Calculated properties

formula & symmetry & case & functional & volume [Å³ per atom] & observed \\
\hline
AlRhY₄ & F-43m & - & DFT-r2SCAN & 25.7 & - \\
NbHfC₂ & R-3m & - & DFT-PBEsol & 11.6 & - \\
AlCo₂Nd₂ & Immm & - & DFT-r2SCAN & 20.5 & - \\
WMo3 & Fm-3m & - & DFT-r2SCAN & 15.7 & - \\
monoclinic BiSbO₄ & - & no spin & DFT-r2SCAN & 14.2 & BiSbO4 (C2/c): volume 12.86 Å³/atom (293 K, diffraction) \\
Al₃₂Ge₁₅CS₁₆ & P-4 & - & r²SCANh & 21.3 & - \\
LiTmTe2 & P-3m1 & - & r²SCAN+rVV10 & 27.7 & - \\
Ga₄Cu₃AgSe₈ & P1 & - & r²SCAN+rVV10 & 22.2 & - \\
TmNi4Ge & Cmmm & - & DFT-r2SCAN & 13.4 & - \\
Pd₅DyGe & P4/mmm & - & DFT-r2SCAN & 16.7 & - \\
Ga₆Ho & P4/nbm & - & DFT-r2SCAN & 18.9 & - \\
PbCuO2 & Imma & - & DFT-r2SCAN & 14.2 & - \\
VCaSiO₅ & P2₁/c & - & r²SCANh & 11.2 & - \\
β-GaNaO₂ & - & - & r²SCAN+rVV10 & 12.9 & volume 13.12 Å³/atom (diffraction) \\
URu2Pt & P4/mmm & - & DFT-r2SCAN & 16.1 & - \\
Na₂CoC₂O₆ & R-3 & - & r²SCAN+rVV10 & 10.2 & - \\